Simulation summary

With GGA-PBEsol, we obtain for cubic PdRh3 (space group Pm-3m) a Poisson's ratio (Hill average) of 0.293, a longitudinal speed of sound in a polycrystal of 5.950 km/s, a transverse speed of sound in a polycrystal of 3.217 km/s and an elastic Debye temperature of 446.2 K.

With r²SCAN, we obtain for rock-salt CdS a Poisson's ratio (Hill average) of 0.304, a longitudinal speed of sound in a polycrystal of 4.739 km/s, a transverse speed of sound in a polycrystal of 2.514 km/s and an elastic Debye temperature of 306.2 K. In experiments on CdS (P63mc), the Poisson's ratio is 0.364 (isotropic average of measured elastic constants) and the longitudinal speed of sound is 4.5 km/s (single crystal, 300 K, piezoelectrically active mode). In experiments on CdS (wurtzite, P63mc), the transverse speed of sound is 1.84 km/s and the Debye temperature is 219 K (0 K).

Calculations on cubic Ag (space group Fm-3m) with GGA-PBEsol yield a Poisson's ratio (Hill average) of 0.365, a longitudinal speed of sound in a polycrystal of 3.914 km/s, a transverse speed of sound in a polycrystal of 1.804 km/s and an elastic Debye temperature of 235.4 K. When it is measured, the Poisson's ratio is 0.37 (fcc, 298 K), the longitudinal speed of sound is 3600 m/s, or 3.6 km/s (typical value), the transverse speed of sound is 1690 m/s (fcc) and the Debye temperature is 225 K (fcc).

Calculations on NaCl-type YSb with GGA-PBE yield a Poisson's ratio (Hill average) of 0.258, a longitudinal speed of sound in a polycrystal of 4.277 km/s, a transverse speed of sound in a polycrystal of 2.444 km/s and an elastic Debye temperature of 261.0 K.

Calculations on cubic TlCl (space group Fm-3m) with DFT-LDA yield a Poisson's ratio (Hill average) of 0.363, a longitudinal speed of sound in a polycrystal of 2.511 km/s, a transverse speed of sound in a polycrystal of 1.163 km/s and an elastic Debye temperature of 125.3 K. In experiments on TlCl (CsCl type, Pm-3m), the transverse speed of sound is 1.159 km/s (298 K, Hill average from single-crystal constants, ultrasonic pulse). In experiments on TlCl (Pm-3m), the Poisson's ratio is 0.33, the longitudinal speed of sound is 2.26 km/s (298 K) and the Debye temperature is 125 K (from elastic constants).

With AM05, we obtain for rock-salt NiH a Poisson's ratio (Hill average) of 0.340, a longitudinal speed of sound in a polycrystal of 6.347 km/s, a transverse speed of sound in a polycrystal of 3.125 km/s and an elastic Debye temperature of 570.0 K. Experimentally, it has a Debye temperature of 366 K.

With DFT-LDA, we obtain for LaB6 (space group Pm-3m) a Poisson's ratio (Hill average) of 0.198, a longitudinal speed of sound in a polycrystal of 8.814 km/s, a transverse speed of sound in a polycrystal of 5.409 km/s and an elastic Debye temperature of 829.8 K. Experiment gives LaB6 (Pm-3m) a Poisson's ratio of 0.2 and a Debye temperature of 404 K (298 K, from elastic constants).

With GGA-PBE, we obtain for cubic Ru3Sb (space group Pm-3m) (with the lattice vectors of Ni3Sb) a Poisson's ratio (Hill average) of 0.368, a longitudinal speed of sound in a polycrystal of 6.911 km/s, a transverse speed of sound in a polycrystal of 3.163 km/s and an elastic Debye temperature of 447.2 K.

Calculations on cubic CsMnF3 (space group Pm-3m) (on the lattice of CsCdF3) with r²SCAN yield a Poisson's ratio (Hill average) of 0.255, a longitudinal speed of sound in a polycrystal of 3.993 km/s, a transverse speed of sound in a polycrystal of 2.289 km/s and an elastic Debye temperature of 288.5 K.

Calculations on zinc-blende MgS with r²SCAN yield a Poisson's ratio (Hill average) of 0.343, a longitudinal speed of sound in a polycrystal of 6.543 km/s, a transverse speed of sound in a polycrystal of 3.201 km/s and an elastic Debye temperature of 378.0 K.

With RPBE, we obtain for 3C-SiC (space group F-43m) a Poisson's ratio (Hill average) of 0.153, a Vickers hardness (empirical estimate) of 28.70 GPa, a longitudinal speed of sound in a polycrystal of 12.20 km/s, a transverse speed of sound in a polycrystal of 7.807 km/s and an elastic Debye temperature of 1160 K. In the lab, it shows a Poisson's ratio of 0.19 (β), a microindentation hardness of 2500 kgf/mm² (β, cubic), a longitudinal speed of sound of 11.2 km/s (cubic) and a Debye temperature of 1200 K (3C). In the lab, SiC (phase not stated) shows a transverse speed of sound of 7220 m/s (ceramic, sintered, high density plate, ultrasound).

With DFT-LDA, we obtain for cubic YZn (space group Pm-3m) (with the lattice vectors of LaZn) a Poisson's ratio (Hill average) of 0.223, a longitudinal speed of sound in a polycrystal of 3.764 km/s, a transverse speed of sound in a polycrystal of 2.248 km/s and an elastic Debye temperature of 256.4 K. As measured, unstrained YZn (Pm-3m) has a Debye temperature of 306.8 K (single crystal, from elastic constants, single-crystal elastic constants).

With GGA-PBE, we obtain for zinc-blende AlP a Poisson's ratio (Hill average) of 0.261, a Vickers hardness (empirical estimate) of 7.116 GPa, a longitudinal speed of sound in a polycrystal of 7.944 km/s, a transverse speed of sound in a polycrystal of 4.520 km/s and an elastic Debye temperature of 543.4 K. As measured, it has a Knoop hardness of 500 kgf/mm² (zincblende, 300 K) and a Debye temperature of 687 K (300 K).

With GGA-PBE, we obtain for Cu3Au-type PtCu3 a Poisson's ratio (Hill average) of 0.350, a longitudinal speed of sound in a polycrystal of 4.438 km/s, a transverse speed of sound in a polycrystal of 2.130 km/s and an elastic Debye temperature of 303.6 K.

With GGA-PBEsol, we obtain for rock-salt LiF a Poisson's ratio (Hill average) of 0.210, a longitudinal speed of sound in a polycrystal of 7.293 km/s, a transverse speed of sound in a polycrystal of 4.420 km/s and an elastic Debye temperature of 726.1 K. Experimentally, LiF (Fm-3m) has a Poisson's ratio of 0.215 (298 K, adiabatic, Hill average of single-crystal elastic constants, ultrasonic), a longitudinal speed of sound of 7.2 km/s (298 K), a transverse speed of sound of 4.305 km/s (NaCl structure, polycrystal, derived from elastic constants and density, VRH average) and a Debye temperature of 740 K (value at 0 K).

Calculations on AlN (space group F-43m) with GGA-PBEsol yield a Poisson's ratio (Hill average) of 0.254, a Vickers hardness (empirical estimate) of 17.71 GPa, a longitudinal speed of sound in a polycrystal of 10.49 km/s, a transverse speed of sound in a polycrystal of 6.029 km/s and an elastic Debye temperature of 909.0 K. In the lab, AlN (P63mc) shows a Poisson's ratio of 0.24 (ceramic, substrate material) and a transverse speed of sound of 6280 m/s (ceramic). In the lab, AlN (hexagonal, P63mc) shows a Vickers hardness of 1225 kgf/mm². In the lab, AlN (wurtzite, P63mc) shows a longitudinal speed of sound of 10127 m/s and a Debye temperature of 962 K (for T < 300 K).

With r²SCAN, we obtain for cubic PtAs2 (space group Pa-3) a Poisson's ratio (Hill average) of 0.236, a longitudinal speed of sound in a polycrystal of 5.198 km/s, a transverse speed of sound in a polycrystal of 3.057 km/s and an elastic Debye temperature of 384.3 K. Measurements on it find a Debye temperature of 325 K (approximate).

Calculations on cubic Laves phase ScIr2 with r²SCAN yield a Poisson's ratio (Hill average) of 0.302, a longitudinal speed of sound in a polycrystal of 5.146 km/s, a transverse speed of sound in a polycrystal of 2.739 km/s and an elastic Debye temperature of 357.1 K.

With revPBE, we obtain for rock-salt AgCl (space group Fm-3m) a Poisson's ratio (Hill average) of 0.428, a longitudinal speed of sound in a polycrystal of 2.790 km/s, a transverse speed of sound in a polycrystal of 0.991 km/s and an elastic Debye temperature of 117.3 K. Measurements on it find a Poisson's ratio of 0.41 (cerargyrite), a longitudinal speed of sound of 3.114 km/s (rock salt, 295 K, Hill average of single-crystal elastic constants, ultrasonic pulse), a transverse speed of sound of 1.206 km/s (rock salt, 300 K, Hill average of single-crystal constants, ultrasonic pulse) and a Debye temperature of 183 K (298 K, calorimetric, room temperature fit).

Calculations on cubic TiPtSi (space group F-43m) with PBE+SOC yield a Poisson's ratio (Hill average) of 0.316, a longitudinal speed of sound in a polycrystal of 5.424 km/s, a transverse speed of sound in a polycrystal of 2.811 km/s and an elastic Debye temperature of 363.8 K.

With GGA-PBE, we obtain for zinc-blende GaN (space group F-43m) a Poisson's ratio (Hill average) of 0.253, a Vickers hardness (empirical estimate) of 15.35 GPa, a longitudinal speed of sound in a polycrystal of 7.222 km/s, a transverse speed of sound in a polycrystal of 4.153 km/s and an elastic Debye temperature of 603.2 K. Measurements on it find a Knoop hardness of 1830 kgf/mm² (zincblende). Measurements on GaN (P63mc) find a Poisson's ratio of 0.23 (biaxial strain, survey of literature data, x-ray lattice strain), a longitudinal speed of sound of 7.8 km/s (from the single-crystal elastic constants), a transverse speed of sound of 4.444 km/s (single crystal, average of measured single-crystal elastic constants) and a Debye temperature of 653 K (single crystal, from elastic constants, average of measured single-crystal elastic constants).

With GGA-PBEsol, we obtain for alpha-Sn (space group Fd-3m) a Poisson's ratio (Hill average) of 0.279, a Vickers hardness (empirical estimate) of 3.324 GPa, a longitudinal speed of sound in a polycrystal of 3.556 km/s, a transverse speed of sound in a polycrystal of 1.968 km/s and an elastic Debye temperature of 200.2 K. As measured, it has a Debye temperature of 210 K (gray). As measured, Sn (I41/amd) has a Poisson's ratio of 0.36, a Knoop hardness of 7.2 kgf/mm² (polycrystal, 25 g load), a longitudinal speed of sound of 3.43 km/s and a transverse speed of sound of 1.67 km/s (293 K, isotropic solid).

With GGA-PBE, we obtain for cubic LaIn3 (space group Pm-3m) a Poisson's ratio (Hill average) of 0.269, a longitudinal speed of sound in a polycrystal of 3.391 km/s, a transverse speed of sound in a polycrystal of 1.907 km/s and an elastic Debye temperature of 209.2 K. In experiments on LaIn3 (Pm-3m), the Debye temperature is 194 K (calorimetric, specific heat at 1.5-4.2 K).

With PBEsol+D3, we obtain for InGa3As4 (space group P-43m) a Poisson's ratio (Hill average) of 0.274, a Vickers hardness (empirical estimate) of 5.641 GPa, a longitudinal speed of sound in a polycrystal of 4.709 km/s, a transverse speed of sound in a polycrystal of 2.629 km/s and an elastic Debye temperature of 302.3 K.